{"compound": "bcc Ta", "method": "r2SCAN+rVV10", "theoretical energy band gap [eV]": 0.0, "experiment": "band gap 0 eV (a metal, no gap)"}
{"compound": "Li2Mg3Si2", "space_group": "R3m", "method": "hybrid DFT (HSE06)", "theoretical energy band gap [eV]": 0.4}
{"compound": "BiYTe3", "space_group": "R3m, #160", "method": "QSGW", "theoretical energy band gap [eV]": 1.5}
{"compound": "ReLa2O5", "space_group": "I4/m, #87", "method": "hybrid DFT (HSE06)", "theoretical energy band gap [eV]": 2.1}
{"compound": "GaSc3O6", "space_group": "R-3, #148", "method": "DD-RSH-CAM with spin-orbit coupling", "theoretical energy band gap [eV]": 7.8}
{"compound": "Ba2MnO4", "space_group": "I4/mmm", "method": "DFT (r2SCAN)", "theoretical energy band gap [eV]": 0.8}
{"compound": "Sb(BF4)F4", "space_group": "P21/c", "method": "DD-RSH-CAM with spin-orbit coupling", "theoretical energy band gap [eV]": 11.6}
{"compound": "NbAlCa2O6", "space_group": "Fm-3m, #225", "method": "r2SCAN+rVV10", "theoretical energy band gap [eV]": 3.5}
{"compound": "TcZrHf14O32", "space_group": "P1, #1", "method": "hybrid DFT (HSE06)", "theoretical energy band gap [eV]": 3.7}
{"compound": "NiP", "space_group": "Cmc2_1, #36", "method": "DFT (r2SCAN)", "theoretical energy band gap [eV]": 0.0}
{"compound": "Cd2Nb2O7", "space_group": "Fd-3m", "method": "DD-r2SCANH with spin-orbit coupling", "theoretical energy band gap [eV]": 3.9}
{"compound": "Bi2SeS2", "space_group": "Pnma, #62", "method": "DD-r2SCANH with spin-orbit coupling", "theoretical energy band gap [eV]": 1.1}
{"compound": "KIrS2", "space_group": "R-3m", "method": "r2SCANh", "theoretical energy band gap [eV]": 2.2}
{"compound": "PtRb2C2", "space_group": "P-3m1, #164", "method": "hybrid DFT (HSE06)", "theoretical energy band gap [eV]": 1.8}
{"compound": "K2CoCr4O14·2H2O", "space_group": "P-1, #2", "method": "hybrid DFT (HSE06)", "theoretical energy band gap [eV]": 2.6}
{"compound": "Ga7CuAs6Te2", "space_group": "P-4m2, #115", "method": "DFT (r2SCAN)", "theoretical energy band gap [eV]": 0.3}
{"compound": "chalcopyrite CdGeAs2", "space_group": "I-42d", "method": "hybrid DFT (HSE06)", "theoretical energy band gap [eV]": 0.4, "experiment": "band gap 0.53 eV (0 K)"}
{"compound": "Cu2CdGeSeS3", "space_group": "Cm", "method": "an optimally tuned hybrid with spin-orbit coupling", "theoretical energy band gap [eV]": 1.6}
{"compound": "BiLi5", "space_group": "R-3m, #166", "method": "DFT (r2SCAN)", "theoretical energy band gap [eV]": 0.0}
{"compound": "SnZn8Cd7Te12Se4", "space_group": "P1, #1", "method": "HSEsol", "theoretical energy band gap [eV]": 0.9}
{"compound": "Ba2PtAu", "space_group": "Amm2", "method": "DFT (r2SCAN)", "theoretical energy band gap [eV]": 0.0}
{"compound": "Cd3O6S", "space_group": "P-1, #2", "method": "DFT (r2SCAN)", "theoretical energy band gap [eV]": 2.1}
{"compound": "InZn6AgTe8", "space_group": "P-42m, #111", "method": "G0W0 with spin-orbit coupling", "theoretical energy band gap [eV]": 1.6}
{"compound": "Nd2GeS", "space_group": "C2/c", "method": "hybrid DFT (HSE06)", "remark": "4f levels left out", "theoretical energy band gap [eV]": 0.0}
{"compound": "HgCu2O4", "space_group": "I4_1/a, #88", "method": "DFT (r2SCAN)", "theoretical energy band gap [eV]": 0.5}
{"compound": "HgAl2Se2", "space_group": "R-3m", "method": "hybrid DFT (HSE06)", "theoretical energy band gap [eV]": 1.8}
{"compound": "ErNi2Al3", "space_group": "P6/mmm", "method": "DFT (r2SCAN)", "remark": "4f levels left out", "theoretical energy band gap [eV]": 0.0}
{"compound": "Zn3HgMg8Te12", "space_group": "P1, #1", "method": "DD-r2SCANH with spin-orbit coupling", "theoretical energy band gap [eV]": 2.9}
{"compound": "Ag2CdZn3Ga2S8", "space_group": "P1", "method": "r2SCANh", "theoretical energy band gap [eV]": 2.7}
{"compound": "Ba3Bi2RuO9", "space_group": "P-1", "method": "r2SCAN+rVV10", "theoretical energy band gap [eV]": 0.8}
{"compound": "Mg3HgTe4", "space_group": "P-43m", "method": "DD-RSH-CAM with spin-orbit coupling", "theoretical energy band gap [eV]": 2.2}
{"compound": "ordered Mg0.25Cd0.75S", "space_group": "P-43m, #215", "method": "HSE06+D3", "theoretical energy band gap [eV]": 2.8}